DFT results

MACE-MPA-0 (machine-learned potential) gives trigonal ordered Sn1.25Ge0.75Pb (No. 156) a mean atomic volume of 34.3 A^3/atom. SevenNet-0 (machine-learned potential) gives CsBrF6 (R-3m) a ΔE_f of -1.53 eV per atom. HSE12s predicts that Ba3MnSb2O6 (P-3m1) has a maximum site-projected spin moment of 4.568 Bohr magnetons. DFT-PBEsol gives hexagonal Al2Cr4SiC (No. 187) a total magnetic moment per atom of 0.24 Bohr magnetons per atom. DFT-PBEsol gives cubic SnHg3S4 (tin mercury sulfide) (No. 215) (+1% biaxial strain in the (001) plane) (remark: doubtful: the gap is so narrow that the bands may be inverted) a conduction-band effective mass of 0.29 m_0. DFT-PBEsol gives tetragonal intermetallic TiCoNi2 (No. 123) (+1% biaxial strain in the (001) plane) an out-of-plane strain normal to (001) of -1.013 %. PET-OMat-S (machine-learned potential) predicts that monoclinic Sn2Pb3Se2Te3 (No. 12) has a K_0 of 41 GPa. TASK predicts that SnPbSeTe (P4/nmm) (+1.5% biaxial strain in the (001) plane) has a computed bandgap of 0.58 eV. DFT-r2SCAN gives monoclinic Pd5NiGe4 (palladium nickel germanide) (No. 6) (+0.75% uniaxial strain along [100]) a longest Pd–neighbour distance in the first coordination sphere of 3.214 Å and an avg. transverse strain ε_T of -0.357 %. PET-OMat-S (machine-learned potential) gives monoclinic intermetallic Fe2Ni3Pd4 (No. 12) a softest optical mode frequency at q = 0 (negative if unstable) of 92.11 cm^-1. DFT-PBEsol gives monoclinic intermetallic Ta4VW (No. 12) a N(E) within ~0.2 eV of E_F of 1.208 states/eV per atom. HSE12s gives monoclinic TaHfTi2C2N2 (No. 12) a computed bandgap of 0.00 eV. MN15-L predicts that orthorhombic ordered Cd0.75Mg0.25S0.5Te0.5 (No. 25) (+1.6% biaxial strain in the (100) plane) has a computed bandgap of 1.23 eV. DFT-HSE06 predicts that tetragonal CaLaSe2 (calcium lanthanum selenide) (No. 123) (+0.75% biaxial strain in the (001) plane) has a mean atomic volume of 27.6 A^3/atom. evGW0@r2SCAN predicts that LiAg2TaSe4 (I-4) has a computed bandgap of 2.28 eV. rigid-ion Morse (force field) gives MgSiO3 post-perovskite (Cmcm) (-1% biaxial strain in the (001) plane) a mean atomic volume of 8.6 A^3/atom. When unstrained MgSiO3 (Pbca) is measured, the volume is 10.39 Å³/atom (diffraction).